Q: What does PBE+D3(BJ) give for Sr2CuO2Br2 in I4/mmm (+2.4% biaxial strain in the (100) plane)?
A: The lattice constant c is 17.45 Å, the mass density is 5.075 g cm⁻³, the average nearest-neighbor distance ⟨d_NN⟩ is 2.480 Å, the d_min(Sr–first shell) is 2.594 Å, the largest Sr–ligand distance in the first coordination shell is 2.652 Å and the lattice strain Δd/d_0 of the (100) planes is -1.360 %.
In the lab, unstrained Sr2CuO2Br2 (I4/mmm) shows a = 3.991, c = 17.136 Å (single crystal, single-crystal X-ray diffraction).